Simulation summary

- Ga5BAs6 (P3m1): PBEsol elastic constant C44 40.20 GPa, ν_VRH 0.260, estimated Vickers hardness (empirical correlation) 6.598 GPa, aggregate compressional wave velocity V_P 5.081 km s⁻¹, isotropic aggregate V_S 2.896 km s⁻¹, θ_D from the mean sound velocity 344.7 K
- Cd2Sn2SSe3 (R3m): LDA elastic constant C44 31.75 GPa
- MgLu2Al (Fm-3m): PBEsol elastic constant C44 70.25 GPa, ν_VRH 0.239, aggregate compressional wave velocity V_P 3.942 km s⁻¹, isotropic aggregate V_S 2.308 km s⁻¹, θ_D from the mean sound velocity 270.4 K
- ordered W0.75Mo0.25B2 (P3m1): MACE-MPA-0 (machine-learned potential) elastic constant C44 167.3 GPa
- Cu3Au-type PbPt3: PBEsol elastic constant C44 64.26 GPa, ν_VRH 0.384, aggregate compressional wave velocity V_P 3.747 km s⁻¹, isotropic aggregate V_S 1.626 km s⁻¹, θ_D from the mean sound velocity 213.4 K
- La2SSe2 (P-6m2): PET-OMat-S+D3(BJ) (machine-learned potential) elastic constant C44 6.44 GPa, ν_VRH 0.396, aggregate compressional wave velocity V_P 3.771 km s⁻¹, isotropic aggregate V_S 1.564 km s⁻¹, θ_D from the mean sound velocity 162.8 K
- B4NbTi (P6/mmm): PET-OMAD-S (machine-learned potential) elastic constant C44 234.1 GPa, ν_VRH 0.152, aggregate compressional wave velocity V_P 9.630 km s⁻¹, isotropic aggregate V_S 6.166 km s⁻¹, θ_D from the mean sound velocity 979.7 K
- BrHf2PSi2 (P4mm): PET-OMAD-S (machine-learned potential) elastic constant C44 92.52 GPa
- AlBaGaH2O3 (P-62c): SevenNet-0 (machine-learned potential) elastic constant C44 46.37 GPa, ν_VRH 0.319, aggregate compressional wave velocity V_P 5.200 km s⁻¹, isotropic aggregate V_S 2.683 km s⁻¹, θ_D from the mean sound velocity 376.8 K
- Cd2HgS2Se (P3m1): PET-OMAD-S (machine-learned potential) elastic constant C44 13.13 GPa, ν_VRH 0.376, aggregate compressional wave velocity V_P 3.557 km s⁻¹, isotropic aggregate V_S 1.587 km s⁻¹, θ_D from the mean sound velocity 179.8 K
- B1 magnesium oxide: PBE+D3 elastic constant C44 144.3 GPa [experiment: C44 = 156.13 GPa (single crystal, 298 K)]
- ordered HgS0.8Se0.2 (I-4m2): PET-MAD-S 1.6 (machine-learned potential) elastic constant C44 19.51 GPa, ν_VRH 0.391, aggregate compressional wave velocity V_P 3.032 km s⁻¹, isotropic aggregate V_S 1.285 km s⁻¹, θ_D from the mean sound velocity 144.4 K
- ordered Cd0.25Hg0.25Zn0.5S (P3m1), ordered, space group P3m1, 30% unlike pairs: Stillinger-Weber (force field) elastic constant C44 25.91 GPa, highest Gamma-point phonon wavenumber of the calculated cell 450.8 cm⁻¹, ΔE relative to the P3m1 ordered structure (20% unlike pairs) 0.122 meV per atom, ν_VRH 0.326, aggregate compressional wave velocity V_P 4.847 km s⁻¹, isotropic aggregate V_S 2.462 km s⁻¹
- ordered Sn0.5Ge0.5S0.5Se1.5 (P3m1): PET-OMat-S+D3(BJ) (machine-learned potential) elastic constant C44 9.05 GPa, ν_VRH 0.301
- B1 zinc telluride: PBEsol elastic constant C44 17.80 GPa, ν_VRH 0.339, aggregate compressional wave velocity V_P 3.676 km s⁻¹, isotropic aggregate V_S 1.813 km s⁻¹, θ_D from the mean sound velocity 214.3 K [experiment: ZnTe (F-43m): Poisson's ratio = 0.31, longitudinal speed of sound = 3.8 km/s (298 K), Debye temperature = 220 K]
- ordered Hg0.75Zn0.25Te (P-4m2): LDA elastic constant C44 24.13 GPa, ν_VRH 0.346, aggregate compressional wave velocity V_P 3.050 km s⁻¹, isotropic aggregate V_S 1.480 km s⁻¹, θ_D from the mean sound velocity 156.1 K
- ordered Ge0.75Si0.25 (P-6m2): MACE-MPA-0 (machine-learned potential) elastic constant C44 38.45 GPa
- CuFe (R-3m): EAM (force field) elastic constant C44 31.12 GPa
- rock-salt HfN (Fm-3m): PBEsol elastic constant C44 126.7 GPa, ν_VRH 0.255, aggregate compressional wave velocity V_P 6.054 km s⁻¹, isotropic aggregate V_S 3.471 km s⁻¹, θ_D from the mean sound velocity 509.5 K [experiment: C44 = 150 GPa (295 K, neutron scattering), Poisson's ratio = 0.25 (cubic), Debye temperature = 421 K (calorimetric)]
- CTeZr2 (P63/mmc): SevenNet-0 (machine-learned potential) elastic constant C44 72.01 GPa, ν_VRH 0.276, aggregate compressional wave velocity V_P 5.436 km s⁻¹, isotropic aggregate V_S 3.025 km s⁻¹, θ_D from the mean sound velocity 379.3 K
- NbMoN2 (P-6m2): PET-OMat-S (machine-learned potential) elastic constant C44 241.7 GPa, ν_VRH 0.248, aggregate compressional wave velocity V_P 8.203 km s⁻¹, isotropic aggregate V_S 4.749 km s⁻¹, θ_D from the mean sound velocity 714.8 K
- GaMg2P4V (I-4): PBEsol elastic constant C44 16.38 GPa, ν_VRH 0.397, aggregate compressional wave velocity V_P 5.616 km s⁻¹, isotropic aggregate V_S 2.324 km s⁻¹, θ_D from the mean sound velocity 280.3 K
- Cd3Hg3S4Se2 (P3m1): Stillinger-Weber (force field) elastic constant C44 26.18 GPa
- TlAu3NI (P3m1): PET-OMAD-S (machine-learned potential) elastic constant C44 7.28 GPa